DFT results

Ga1 N2 Sc1 in P3m1 / DFT (r2SCAN) / calculated electronic band gap: 2.76 eV
Cd2STe in P-4m2, -0.75% biaxial strain in the (001) plane / DFT-PBEsol / bulk elastic modulus: 51 GPa
2H graphite (C), +2.4% isotropic strain within the (0001) plane / DFT (LDA) / atomic volume: 9.0 Å³ per atom; vs experiment: unstrained C (P63/mmc): volume 8.82 Å³/atom (diffraction)
LiI in Fm-3m, -2% uniaxial strain along [001] / DFT-PBEsol / wavenumber of the lowest-lying optical phonon at the Brillouin zone centre (negative if imaginary): 150.5 cm-1
Te1 Zn1 / DFT-PBEsol / G_H: 24.19 GPa / Young's modulus E in the Hill approximation: 62.61 GPa / relative energy vs. the wurtzite polymorph: -5.18 meV/atom / Voigt-Reuss-Hill Poisson ratio ν_VRH: 0.294 / polycrystalline longitudinal elastic wave velocity v_l: 3.803 km/s / transverse elastic wave velocity in the polycrystal: 2.054 km/s; vs experiment: shear modulus 23.5 GPa, Young's modulus 61.1 GPa, Poisson's ratio 0.3, longitudinal speed of sound 3.8 km/s (298 K)
Zr4C3N in Pm-3m / DFT-PBEsol / E_f: -1.23 eV/atom
C2 Ti1 Zr1 in P4/mmm / DFT-PBEsol / polycrystalline longitudinal elastic wave velocity v_l: 8.945 km/s / transverse elastic wave velocity in the polycrystal: 5.411 km/s / Θ_D (elastic): 790.4 K
Ba3 Sr1 Te4 in Pm-3m / PET-OMAD-S (machine-learned potential) / transverse elastic wave velocity in the polycrystal: 1.808 km/s / Θ_D (elastic): 174.5 K